First-principles data

## MgO₆Zn₅ in R3, rhombohedral, -2% (0001) biaxial strain
PBEsol results
strain normal to the (0001) plane: 2.014 %

## BiITe in P2₁/c, monoclinic
r2SCAN+D4 results
remark: doubtful: it includes the strain energy of another functional's geometry
formation energy: -0.47 eV per atom
experiment: BiITe (P3m1): formation enthalpy = -82.58 kJ/mol (298 K, EMF data of Aliev and Babanly 2008)

## Nb2C in P-3m1, -0.75% uniaxial strain along [11-20]
PBE results
lattice constant a: 3.134 Å
lattice constant c: 4.985 Å
density: 7.789 g/cm³
mean distance to the nearest neighbour: 2.189 Å
shortest distance from C to its first shell of neighbours: 2.189 Å
longest distance from C to its first shell of neighbours: 2.200 Å
experiment: unstrained Nb2C (Mo2C type, P-3m1): density = 7.85 g/cm³ (x-ray); unstrained Nb2C (Mo2C type, pseudohexagonal, P-3m1): a = 3.128, c = 4.974 Å

## AlBi₂O₆Ti in I4/m, tetragonal, pressurized to 3 GPa
LDA results
lattice constant a: 5.301 Å
lattice constant c: 7.790 Å
density: 8.933 g/cm³
mean distance to the nearest neighbour: 2.007 Å
shortest distance from Ti to its first shell of neighbours: 1.949 Å
longest distance from Ti to its first shell of neighbours: 1.982 Å

## BaCaMgO₈Si₂Sr in P3m1, trigonal
HSE06@PBE results
calculated band gap: 6.45 eV

## AsNb in I4₁md, tetragonal
PET-OMAD-S (machine-learned potential) results
elastic constant C44: 75.81 GPa
Poisson's ratio (Hill average): 0.291
longitudinal speed of sound in a polycrystal: 5.612 km/s
transverse speed of sound in a polycrystal: 3.045 km/s
elastic Debye temperature: 391.9 K
experiment: Debye temperature = 450 K (Weyl semimetal phase, single crystal, calorimetric, thermal relaxation calorimetry)

## CoNi2TeO6 in R3
PBE results
largest spin moment on one atom: 2.548 μB

## rhombohedral LaFeO3 in R-3c
r2SCAN results
remark: doubtful
volume: 12.2 Å³ per atom
experiment: LaFeO3 (Pnma): volume = 12.14 Å³/atom (275 K, diffraction)

## α-O₃W in P4/nmm, tetragonal, +2.25% strain applied along the [001] axis
PBEsol results
lowest optical phonon at the zone centre (negative if imaginary): -116.1 cm⁻¹

## Ge₂SSe₃Sn₂ in Pm, monoclinic, under +3.6% shear between [010] and [001]
GW (G0W0@PBE) results
calculated band gap: 0.85 eV

## AlBIn₂N₄ in I-4, tetragonal, +1% (001) biaxial strain
HSE06 results
calculated band gap: 2.46 eV

## MoO₆W in Pmc2₁, orthorhombic, +1.5% (001) biaxial strain
vdW-DF-C09 results
hole mass (harmonic mean over directions): 1.770 m_e